Simulation summary

With MACE-MPA-0+D3(BJ) (machine-learned potential), we obtain for W4S5Se3 (space group Pm) (Pm order with 25% unlike pairs) a volume of 18.7 Å³ per atom. Calculations on monoclinic AuAg₇InSn (space group Pm) (under uniaxial strain of +1.6% in the [001] direction) with r2SCAN yield a volume of 19.0 Å³ per atom. Experimentally, CaCu2Si2 (I4/mmm) has a volume of 16.32 Å³/atom (diffraction). With SevenNet-l3i5 (machine-learned potential), we obtain for tetragonal CaCu₂Si₂ (space group I4/mmm) a volume of 16.3 Å³ per atom. With r2SCAN, we obtain for MoNbN2 (space group P3m1) (at 10 GPa) a volume of 12.1 Å³ per atom. Calculations on Co7Pd3 (space group P3m1) with PBE yield a volume of 12.4 Å³ per atom. With PBE, we obtain for trigonal RhCo (space group P3̄m1) (under uniaxial strain of -1% in the [112̄0] direction) a volume of 12.7 Å³ per atom. With PET-OMat-S (machine-learned potential), we obtain for YGaP2 (space group P3m1) a volume of 26.0 Å³ per atom. With PBEsol, we obtain for GaInB2N4 (space group P2/m) a volume of 11.2 Å³ per atom. In the lab, unstrained Ba3MgNb2O9 (P-3m1) shows a volume of 13.64 Å³/atom (diffraction). With PBEsol, we obtain for Ba3MgNb2O9 (space group P-3m1) (-2.4% uniaxial strain along [0001]) a volume of 13.3 Å³ per atom. Calculations on rhombohedral PbCdTe₂ (space group R3̄m) (under uniaxial strain of +1.2% in the [0001] direction) with PET-MAD-S 1.6 (machine-learned potential) yield a volume of 31.6 Å³ per atom. With SevenNet-0 (machine-learned potential), we obtain for tetragonal KAlHf₂O₆ (space group P4/mmm) a volume of 13.4 Å³ per atom. In the lab, unstrained MgCl2 (P-3m1) shows a volume of 22.68 Å³/atom (diffraction). Calculations on β-magnesium chloride (+1% equibiaxial strain in (0001)) with PET-OMat-S+D3(BJ) (machine-learned potential) yield a volume of 22.3 Å³ per atom. Calculations on tetragonal CaSrZr₂O₆ (space group P4/mmm) with MACE-MPA-0 (machine-learned potential) yield a volume of 14.6 Å³ per atom. With PBEsol, we obtain for orthorhombic InAlPAs (space group Pmm2) a volume of 24.1 Å³ per atom. Calculations on La2AlAs3 (space group P-6m2) (at 2 GPa) with PET-OMAD-S (machine-learned potential) yield a volume of 24.7 Å³ per atom. Calculations on cubic Y₄Bi₃Sb (space group Pm3̄m) with PBE yield a volume of 31.2 Å³ per atom. Calculations on rhombohedral In₄NP₃ (space group R3m) with GFN1-xTB (tight binding) yield a volume of 24.4 Å³ per atom. With MACE-MPA-0 (machine-learned potential), we obtain for orthorhombic NaLaHf₂O₆ (space group Cmmm) a volume of 13.5 Å³ per atom. Calculations on HfZr2TiO8 (space group C222) (C222 order with 50% unlike pairs) with PBEsol+U yield a volume of 13.5 Å³ per atom. With PET-OMAD-S (machine-learned potential), we obtain for trigonal Ba₂HfZrTe₆ (space group P3̄m1) (at a pressure of 3 GPa) a volume of 30.4 Å³ per atom. In the lab, NbAs (I41md) shows a volume of 17.39 Å³/atom (diffraction). With PW91, we obtain for tetragonal NbAs (niobium arsenide) (space group I4₁md) a volume of 17.7 Å³ per atom. With SevenNet-l3i5 (machine-learned potential), we obtain for trigonal GaNO₄ (space group P3₂21) a volume of 10.7 Å³ per atom. With PBE, we obtain for tetragonal TaO₂H (space group P4₂/mmc) (at a pressure of 4.5 GPa) a volume of 14.1 Å³ per atom. Experimentally, unstrained Pd3P (Pnma) has a volume of 14.35 Å³/atom (diffraction). Calculations on cementite-type Pd₃P (under uniaxial strain of +0.8% in the [010] direction) with PET-OMAD-S (machine-learned potential) yield a volume of 14.2 Å³ per atom. With WC, we obtain for zinc blende SiGe a volume of 21.4 Å³ per atom. Experiment gives unstrained SiC (P63mc) a volume of 10.34 Å³/atom (diffraction). Calculations on 2H-silicon carbide (space group P6₃mc) (under uniaxial strain of -1% in the [112̄0] direction) with GFN1-xTB (tight binding) yield a volume of 11.2 Å³ per atom. As measured, BN (F-43m) has a volume of 5.91 Å³/atom (diffraction). With LDA, we obtain for BN (space group F-43m) a volume of 5.7 Å³ per atom. Calculations on trigonal GaBSiO (space group P3m1) (at a pressure of 10 GPa) with PBEsol yield a volume of 12.1 Å³ per atom. Calculations on monoclinic NiCuSe₂S₂ (space group P2/m) (under uniaxial strain of +1% in the [001] direction) with PBE yield a volume of 17.8 Å³ per atom. Calculations on W2MoO9 (space group Cmmm) (+2% biaxial strain in the (001) plane) with MACE-MPA-0 (machine-learned potential) yield a volume of 16.2 Å³ per atom. With PET-OMat-S (machine-learned potential), we obtain for rhombohedral K₂TeBr₃I₃ (space group R3m) a volume of 42.8 Å³ per atom. With r2SCAN, we obtain for trigonal SnSi₄C₅ (space group P3m1) (at a pressure of 1.5 GPa) a volume of 11.3 Å³ per atom.